DFT results

TiSe2, free-standing 2D crystal, under +3% of biaxial strain in its plane / GFN1-xTB (tight binding) / average DOS within approximately ±0.4 eV of the Fermi level 1.041 states/eV per atom
Sn6C5Ge (space group P3m1) / RPBE / average DOS within approximately ±0.4 eV of the Fermi level 0.190 states/eV per atom
WMoN2 (space group P63/mmc), neutral Mo-on-W antisite, under +0.75% of biaxial strain in the (0001) plane (on the ordered crystal's own axes), 32-atom cell / DFT-PBE / average DOS within approximately ±0.4 eV of the Fermi level 0.428 states/eV per atom
Ge3C2S2 (space group P3), Cl_S center (3-fold site), 1 in 8 / DFT (r2SCAN) / average DOS within approximately ±0.4 eV of the Fermi level 0.209 states/eV per atom
NbMo3S8 (space group Pmm2), P substituting for S (site 3 of 4), 6.25% P / r2SCAN+D3(BJ) (remark: doubtful) / average DOS within approximately ±0.4 eV of the Fermi level 0.323 states/eV per atom
InMnO3 (space group P63/mmc) / DFT (r2SCAN) (remark: not the ground state) / average DOS within approximately ±0.4 eV of the Fermi level 0.102 states/eV per atom / spin polarization near EF 95.10 % / largest on-site spin moment 3.723 μB [experiment: InMnO3 (hexagonal manganite, P63cm): ordered moment 3.25 μB (for Mn, 1.5 K, neutron powder diffraction)]
Pb2GaVO6 (space group P4/mmm) / DFT-PBEsol / average DOS within approximately ±0.4 eV of the Fermi level 0.071 states/eV per atom
MgCuAl2 (space group Cmcm) / WC / average DOS within approximately ±0.4 eV of the Fermi level 0.267 states/eV per atom